Simulation summary

Calculations on VSnS₄ in P3m1, trigonal (+1% (0001) biaxial strain) with HSE06 yield a net spin moment of 0.17 μB/atom. With r2SCAN, we obtain for a sheet of NbMoSe4 a work function of 5.64 eV. With PBE, we obtain for RuCo in P-3m1 a Drude plasma energy ħω_p along the c axis of 6.549 eV, a direction-averaged ρλ of 5.570 10⁻¹⁶ Ω m², a (ρλ)_ab of 5.975 10⁻¹⁶ Ω m² and a bulk resistivity × MFP, c direction of 4.906 10⁻¹⁶ Ω m². With PET-OMat-S (machine-learned potential), we obtain for Al₃AsSb₂ in I4̄m2, tetragonal an elastic tensor component C44 of 40.22 GPa, a ν (Hill average) of 0.256, an empirically estimated Vickers hardness of 4.733 GPa, a longitudinal sound speed in the polycrystalline material of 4.907 km s⁻¹, a polycrystalline transverse sound velocity of 2.812 km s⁻¹ and a Debye temperature ΘD from the average sound velocity of 306.7 K. With GFN1-xTB (tight binding), we obtain for ordered Sn₀.₁₂₅Si₀.₈₇₅C in Pm, monoclinic (under +2.25% shear between [010] and [001]) a harmonic average of the effective mass of holes over crystal directions of 1.141 m_0, an E_strain of 1.866 meV/atom and a shear stress of 2.309 GPa. With PET-OMat-S (machine-learned potential), we obtain for LiZn in Pm3̄m, cubic a modulus of rigidity (Hill average) of 18.12 GPa, a polycrystalline Young's modulus (Hill) of 46.37 GPa, a total-energy difference E − E_Fd3̄m of 58.41 meV/atom and a ν (Hill average) of 0.280. Calculations on TaC in P-62m (on the lattice of TaN) with PET-OMat-S (machine-learned potential) yield a modulus of rigidity (Hill average) of 143.0 GPa, a polycrystalline Young's modulus (Hill) of 374.4 GPa, an elastic tensor component C11 of 463.2 GPa, an elastic tensor component C12 of 257.5 GPa, an elastic tensor component C13 of 206.2 GPa and an elastic tensor component C33 of 710.1 GPa. When unstrained TaC (Fm-3m) is measured, the shear modulus is 216 GPa (room-temperature experiment of Brown et al. 1966) and the Young's modulus is 487 GPa (nanoindentation). With PBEsol, we obtain for InGaO₃ in I4/mcm, tetragonal (pressurized to 6 GPa) a V/N of 10.4 Å^3/atom. Experimentally, InGaO3 (P63/mmc) at ambient pressure has a volume of 11.42 Å³/atom (diffraction).